Simulation summary

* orthorhombic ordered Ti0.5Zr1.5Ga in Fmm2, in the HfZr3Ga2 lattice: PBEsol resistivity ρ at 300 K 51.4 μΩ-cm
* trigonal ordered GaP0.875As0.125 in P3m1: HSE06 calculated E_gap 1.86 eV
* triclinic Al4Ag4S5O3 in P1: MACE-MPA-0 (machine-learned potential) Hill shear modulus 17.52 GPa, Young's modulus (Voigt–Reuss–Hill average) 46.91 GPa, highest Γ-point phonon frequency of the simulation cell 825.7 cm⁻¹, ΔE_mix vs. Pna21 AgAlO2 and Pna21 AgAlS2 22.69 meV/atom, Poisson's ratio (Hill) 0.339, vL (polycrystal) 4.174 km/s
* tetragonal NiAlP in P4/nmm: HSE06 frequency of the lowest Γ-point optical mode (negative values denote imaginary frequencies) 86.25 cm⁻¹
* rhombohedral NiCo2Ge2 in R3m, at a pressure of 12 GPa: HSE12 average volume per atom 10.9 Å³/atom
* cubic spinel V2ZnO4: r2SCAN (remark: not the ground state) lattice constant a 8.376 Å, calculated density 5.228 g/cm³, nearest-neighbor distance averaged over all atoms 1.973 Å; vs experimental value: a = 8.408 Å (powder XRD), density = 5.17 g/cm³ (spinel, X-ray density)
* tetragonal AlInBeSe4 in I-4: PBEsol incompressibility 43 GPa
* MnAl in P4/mmm, at 15 GPa: HSE06 (remark: doubtful: the cells may differ in a second way, such as a distortion that only some of them made, so their differences needn't come from the stated change) DOS near EF (about ±0.2 eV) 0.313 states/eV per atom
* tetragonal GeS2 in P42/nmc, +2.4% shear, axes [100] and [001]: LDA energy relative to the unstrained structure 0.442 meV/atom, τ_shear 0.289 GPa
* hexagonal CdS, -1% strain applied along the [0001] axis: HSE06 calculated Eg (direct) 2.242 eV; vs experimental value: unstrained CdS (P63mc): band gap = 2.4 eV (295 K)
* MgHg3S2SeTe in Cm: PBEsol heat of formation -0.40 eV per atom
* orthorhombic Mg5Ti3 in Pmmm: HSE06 (remark: doubtful: it relaxed to a cell whose proportions differ from the given one's by over 8%) DOS near EF (about ±0.2 eV) 0.448 states/eV per atom, degree of spin polarisation around EF -5.12 %, largest local magnetic moment (spin contribution) 1.274 μ_B
* cubic GaSb: vdW-DF-C09 average volume per atom 29.3 Å³/atom
* trigonal PbGe8Si3 in P3m1, at a pressure of 4 GPa: PBEsol (remark: without LO-TO splitting) top zone-centre optical mode 401 cm⁻¹
* rhombohedral TlAsF6 in R-3: r2SCAN heat of formation -2.34 eV per atom
* tetragonal Al3CuPd2 in P4/mmm: optB88-vdW average volume per atom 14.1 Å³/atom
* tetragonal Mn3Al2Hf in P4/mmm, +3.6% shear, axes [100] and [001]: PBEsol magnetization M 0.78 Bohr magnetons per atom
* tetragonal SnScSr in P4/nmm: HSEsol DOS near EF (about ±0.2 eV) 1.030 states/eV per atom
* rhombohedral AuYO2 in R-3m: PBEsol static dielectric constant 12.1
* MgCdSSe in Pmc21: r2SCAN heat of formation -1.18 eV per atom
* orthorhombic Pb2BaF6 in Immm, at a pressure of 7.5 GPa: r2SCAN0 calculated Eg (direct) 7.226 eV
* rhombohedral BeHg4SeTe4 in R3m: PET-OMAD-S (machine-learned potential) incompressibility 45 GPa
* Cd3Ga3Bi3SeS2 in Cm: SevenNet-0 (machine-learned potential) Hill shear modulus 9.05 GPa, Young's modulus (Voigt–Reuss–Hill average) 24.82 GPa, Poisson's ratio (Hill) 0.371, vL (polycrystal) 2.727 km/s, aggregate shear-wave velocity VS 1.235 km/s, Debye temperature ΘD from the average sound velocity 132.4 K
* cubic ordered Si0.25Ge0.75C in P-43m: RPA@r2SCAN ΔE_mix vs. F-43m SiC and F-43m GeC 6.400 meV/atom